Calculated properties

Within r²SCAN, MgNi$_2$O$_4$ in Imma is found to have a max. atomic moment of 1.57 μ_B, a magnetization of 0.00 T and a magnetic energy difference ΔE = E$_{other}$ − E$_{FM}$ (lowest-energy other order) of -183 meV per magnetic atom. O$_3$TaTl in I4$_1$md was studied in a Pourbaix diagram (r2SCAN, with tabulated energies of ions and oxides), where its worst-case fractional loss of atoms except O and H by dissolution or volatilisation at pH 1 for potentials from −0.7 to 0.7 V equals 50 %, its Pilling–Bedworth ratio for the O-containing solids formed at the material's least stable point from −0.7 to 0.7 V at pH 1 equals 0.0 and its maximum Pourbaix decomposition energy at pH 1 from −0.7 to 0.7 V equals 0.22 eV/atom. F$_2$OPa in P6$_3$/mmc was studied in r²SCAN (remark: the magnetic order is undecided), where its magnetic moment per atom equals 0.00 μ_B/atom. Mg2Ni5O8 in Immm was studied in r2SCAN+U, where its enthalpy of formation equals -1.51 eV/atom. Within PBE, GaOs$_2$V in Fm$\bar{3}$m is found to have a magnetic moment per atom of 0.00 μ_B/atom. AlCoLaO$_6$Y in P$\bar{1}$ (no spin) was studied in r2SCAN+U, where its calculated smallest direct gap equals 2.73 eV. BiCuTeBr2 in P3m1 was studied in HSEsol, where its magnetic moment per atom equals 0.00 μ_B/atom. Br$_2$Mg$_3$S$_4$Si in P2$_1$ was studied in r²SCAN, where its mass per unit volume equals 2.97 g/cm^3 and its cohesive energy of the solid equals 3.85 eV/atom. Within r²SCAN, F$_6$FeRb$_2$V in I4/mmm is found to have a mass per unit volume of 4.50 g/cm^3, a formation energy with respect to competing phases of 58 meV per atom and a cohesive energy of the solid of 4.50 eV/atom. Within HSE06, NbS$_4$Tl$_3$ in I$\bar{4}$3m is found to have a calculated smallest direct gap of 3.13 eV. As measured, it has an optical gap of 2.5 eV (optical transmittance edge). F$_{13}$Mn$_4$Tl$_3$ in I4/mmm was studied in r²SCAN, where its average volume per atom equals 13.9 Å3/atom. PbSe in P4/m was studied in r2SCAN+rVV10, where its average volume per atom equals 31.4 Å3/atom. In the lab, PbSe (Fm-3m) shows a volume of 28.71 Å³/atom (diffraction). Lu$_7$Pt$_2$S$_2$ in Imm2 was studied in PBE, where its average volume per atom equals 22.9 Å3/atom. N$_3$Na$_2$SnTa in P6$_3$mc was studied in r²SCAN, where its mass per unit volume equals 6.58 g/cm^3, its formation energy with respect to competing phases equals 36 meV per atom and its cohesive energy of the solid equals 4.64 eV/atom. Within r²SCAN, CuF$_4$Li in I4$_1$md is found to have a maximum altermagnetic spin splitting of 0.28 eV, an average altermagnetic spin splitting of 0.036 eV and an E(lowest non-altermagnetic order) − E(lowest altermagnetic order) of 9.4 meV per magnetic atom. Fe$_2$KLiO$_4$ in P6$_3$22 was studied in r²SCAN, where its mass per unit volume equals 2.99 g/cm^3, its formation energy with respect to competing phases equals 21 meV per atom and its cohesive energy of the solid equals 4.74 eV/atom. Within optB86b-vdW, IReSe in I$\bar{4}$m2 is found to have a magnetic moment per atom of 0.00 μ_B/atom. Within r2SCAN+rVV10, Al$_2$BaS$_4$ in I$\bar{4}$ is found to have a magnetic moment per atom of 0.00 μ_B/atom. Cu$_2$FeO$_4$V in P2$_1$/m was studied in r²SCAN, where its enthalpy of formation equals -1.54 eV/atom. AsMn$_2$Sb in P$\bar{6}$m2 was studied in r²SCAN, where its max. atomic moment equals 3.84 μ_B, its magnetization equals 1.11 T, its magnitude of the spin polarisation of the Fermi-level density of states equals 5 % and its magnetic energy difference ΔE = E$_{other}$ − E$_{FM}$ (lowest-energy other order) equals 66 meV per magnetic atom. V2Mn2AlC3 in P63/mmc was studied in PBEsol, where its max. atomic moment equals 1.10 μ_B, its magnetization equals 0.00 T, its magnitude of the spin polarisation of the Fermi-level density of states equals 0.0 % and its magnetic energy difference ΔE = E$_{other}$ − E$_{FM}$ (lowest-energy other order) equals -44 meV per magnetic atom. BrCl$_{14}$P$_3$ in I4/m was studied in r2SCAN+rVV10, where its mass per unit volume equals 2.45 g/cm^3, its formation energy with respect to competing phases equals -8 meV per atom and its cohesive energy of the solid equals 2.49 eV/atom. BMnO$_3$ in C2/c was studied in a learned potential, Reuss's bound at 300 K, on a structure that the potential relaxed and DFT didn't, where its MLFF Reuss bound on the bulk modulus at T = 300 K equals 156.1 GPa. CaZn2N2 in P-3m1 was studied in DD-r2SCANH with spin-orbit coupling, where its calculated band gap equals 2.05 eV. As measured, it has a band gap of 1.98 eV (trigonal, isostructural to CaMg2N2, ceramic, 10 K, photoluminescence). Within r²SCAN, NbO$_7$P$_2$ in P$\bar{1}$ (remark: the magnetic order is undecided) is found to have a max. atomic moment of 0.49 μ_B, a magnetization of 0.08 T and a magnetic energy difference ΔE = E$_{other}$ − E$_{FM}$ (lowest-energy other order) of 0.0 meV per magnetic atom. NiNbF6 in P-1 was studied in r2SCAN+U, where its mass per unit volume equals 4.15 g/cm^3. Within r²SCAN, AsEuLi in P$\bar{6}$2m is found to have an enthalpy of formation of -1.20 eV/atom. RaYMn2O5 in #123 was studied in r²SCAN, where its magnetic moment per atom equals 0.00 μ_B/atom. Within r²SCAN, Ce2MgSn4Bi in #139 is found to have a max. atomic moment of 0.96 μ_B, a magnetization of 0.00 T, a magnitude of the spin polarisation of the Fermi-level density of states of 0.0 % and a magnetic energy difference ΔE = E$_{other}$ − E$_{FM}$ (lowest-energy other order) of -4.9 meV per magnetic atom. BiKLi$_2$ in Pmmn was studied in r²SCAN, where its average volume per atom equals 29.1 Å3/atom. Within HSE06, MnO$_6$Sb$_2$Sc in P1 is found to have a calculated band gap of 2.49 eV. Ir$_2$Mg$_2$Si in C2/c (no spin) was studied in r²SCAN, where its average volume per atom equals 17.2 Å3/atom.